Calculated properties

According to HSE06 hybrid DFT, silver gallium telluride (space group No. 115) has a computed E_gap of 0.55 eV. Measurements on AgGaTe2 (chalcopyrite, I-42d) find a band gap of 1.32 eV (298 K, direct). At the r2SCAN meta-GGA level, Ta8Ir (space group R-3) shows a G of 72 GPa and a Young's modulus of 194 GPa. According to r2SCAN meta-GGA, magnesium thioaluminate (space group No. 74) has a formation energy from the elements of -1.36 eV atom⁻¹. At the r2SCAN+rVV10 level, In36RuTe18Se17 (space group No. 156) shows a mass density of 5.76 g/cc, an energy relative to competing phases of 63 meV atom⁻¹, an E_coh per atom of 3.15 eV atom⁻¹ and a DOS at the Fermi level of 0.11 per eV per atom. At the r2SCAN+rVV10 level, the Li2PdSb(331) surface (space group No. 225) shows a surface energy γ of 0.72 J m⁻². According to r2SCAN+rVV10, the (210) surface of Zn2GeO4 (space group Pnma) has a depth of the conduction band minimum below the vacuum level in semilocal DFT of 5.19 eV and an ionisation energy I at the semilocal level of 7.84 eV. At the a hydrogen-like model (on r2SCAN+rVV10's band mass) level, aluminum substituting for germanium in chalcopyrite MgGeSb2 (remark: a hydrogen-like estimate) shows a min(E_T − E_V, E_C − E_T) for the deepest defect level of 0.02 eV and an Al acceptor binding energy measured from the VBM of 0.02 eV. At the r2SCAN meta-GGA level, Fe13Si3 (space group No. 221) shows a magnetic moment of 1.95 Bohr magnetons per atom. According to r2SCAN meta-GGA, the Au2Cd3(02-21) surface (space group No. 164) (remark: perhaps lowered by a distortion) has a surface energy γ of 0.74 J m⁻². According to TASK, lithium scandium bromide (space group No. 5) has a computed direct–fundamental bandgap difference (TASK) of 0.03 eV. At the r2SCAN meta-GGA level, the TiNb5C4(100) surface (space group No. 12) shows a surface energy γ of 2.19 J m⁻². At the r2SCAN meta-GGA level, the (10-10) surface of AlIr2O6 (space group P321) (remark: on (10−10), with the saddle 0.27 eV below the gas) shows a r2SCAN H2(g) dissociative chemisorption barrier of 0 eV. According to a hydrogen-like model (on r2SCAN's band mass), Cl on O's site in Ca3GeO (space group Pnma) (remark: a hydrogen-like estimate) has a donor depth below E_c of 0.00 eV and a min(E_T − E_V, E_C − E_T) for the deepest defect level of 0.00 eV. According to r2SCAN+rVV10, SbSi2Te4 (space group No. 12) has a mass density of 5.66 g/cc, an energy relative to competing phases of 223 meV atom⁻¹, an E_coh per atom of 3.10 eV atom⁻¹ and a DOS at the Fermi level of 0.28 per eV per atom. At the r2SCAN meta-GGA level, the beta-zirconium diantimonide(210) surface shows a work function Φ of 4.37 eV. According to r2SCAN meta-GGA, the Eu2In3Al(0001) surface (space group No. 156) has a non-dissociative N2 adsorption energy with the r2SCAN functional of -0.72 eV. According to r2SCAN meta-GGA, 2H-gallium phosphide has a volume per atom of 20.3 Å^3/atom. As measured, GaP (F-43m) has a volume of 20.24 Å³/atom (diffraction). According to r2SCAN meta-GGA, K2Mo3Se18 (space group No. 4) has a volume per atom of 28.2 Å^3/atom. According to r2SCAN meta-GGA, the PrY7V8O32(001) surface (space group No. 82) has a surface energy γ of 0.82 J m⁻². According to r2SCAN+rVV10, IrSb2C3O3F13 (space group No. 2) has a magnetic moment of 0.00 Bohr magnetons per atom. According to the study of doping limits (r2SCAN+rVV10, against HSE06's band edges), InAl2N3 (space group Cmc21) has an n-type dopability limit below the conduction-band minimum (CBM) of -0.62 eV and a p-type doping limit relative to the valence band maximum of 0.30 eV. At the HSE06 hybrid DFT level, Ge2As2O7 (space group No. 15) shows a volume per atom of 20.7 Å^3/atom. At the r2SCAN meta-GGA level, LaNbO4 (space group I41/a) shows a magnetic moment of 0.00 Bohr magnetons per atom. At the r2SCAN meta-GGA level, AgGe63 (space group No. 215) shows a magnetic moment of 0.00 Bohr magnetons per atom.